First-principles data

[PBE+D3(BJ)] 2H-SnS2, (0001) biaxial strain, ε = -2.4%: volume = 21.9 Å³/atom
[PET-OMat-S (machine-learned potential)] MnFe2Ni3 in Pmmm, -1.2% biaxial strain in the (100) plane: volume = 11.2 Å³/atom
[PET-OMat-S (machine-learned potential)] N3 Nb2 Ti1 in C2/m, monoclinic: volume = 10.6 Å³/atom
[PET-OMAD-S (machine-learned potential)] rock-salt LaTe: volume = 32.6 Å³/atom; vs experiment: volume = 33.22 Å³/atom (diffraction)
[DFT (r2SCAN)] ordered Ta0.2Nb0.8N in Cm, monoclinic, (001) biaxial strain, ε = +1.5%: volume = 11.1 Å³/atom
[PBE+D3(BJ)] 1T-TiSe2: volume = 20.5 Å³/atom; vs experiment: volume = 21.80 Å³/atom (diffraction)
[PBE+D3(BJ)] Al1 Br4 Cu1 in C2/m, monoclinic: volume = 24.4 Å³/atom; vs experiment: Al1 Br4 Cu1 (P-42c): volume = 29.04 Å³/atom (293 K, diffraction)
[PBE+D3(BJ)] Bi2 Sb1 Te3 in P3m1, trigonal: volume = 32.6 Å³/atom
[DFT (r2SCAN)] Ni1 Pd1 Si1 in F-43m, cubic: volume = 14.3 Å³/atom
[rSCAN] orthorhombic KNbO3: volume = 13.0 Å³/atom; vs experiment: volume = 12.94 Å³/atom (diffraction)
[DFT (r2SCAN)] YSc4N5 in Immm, +0.8% biaxial strain in the (001) plane: volume = 12.3 Å³/atom
[DFT (r2SCAN)] cubic TiAl3: volume = 15.5 Å³/atom
[PET-OMat-S (machine-learned potential)] Si2 Ti1 V1 in Pmmm, orthorhombic: volume = 13.8 Å³/atom
[DFT (LDA)] Cr1 Na1 Se2 in R-3m, rhombohedral, (0001) biaxial strain, ε = +2%: volume = 19.8 Å³/atom; vs experiment: unstrained Cr1 Na1 Se2 (R-3m): volume = 20.34 Å³/atom (4 K, diffraction)
[SevenNet-0+D3(BJ) (machine-learned potential)] HfTi3O8 in C222: volume = 12.2 Å³/atom
[PBE+U] Cr1 Mn1 O6 V2 in P21/m, monoclinic: volume = 10.4 Å³/atom
[EAM (force field)] Co3Pt2Ni3 in Pm, +3% uniaxial strain along [010]: volume = 12.0 Å³/atom
[Stillinger-Weber (force field)] Cd2 Hg1 Se3 in Imm2, orthorhombic: volume = 27.8 Å³/atom
[GFN1-xTB (tight binding)] C1 Si7 in Amm2, orthorhombic, (100) biaxial strain, ε = -1.2%: volume = 18.8 Å³/atom
[rVV10] PbSb2S2Te2 in R-3m: volume = 30.0 Å³/atom
[DFT (LDA)] As2 Ge2 Te5 in P-3m1, trigonal: volume = 25.7 Å³/atom
[DFT (r2SCAN)] ordered Cd0.5Zn0.5S0.5Se0.5 in P3m1, trigonal: volume = 24.0 Å³/atom
[DFT-PBEsol] S1 Se1 Sn1 in Cc, monoclinic, +0.8% uniaxial strain parallel to [010]: volume = 29.1 Å³/atom
[DFT (LDA)] ordered Ga0.5Al0.5N in P3m1, trigonal, -1.5% uniaxial strain parallel to [11-20]: volume = 10.6 Å³/atom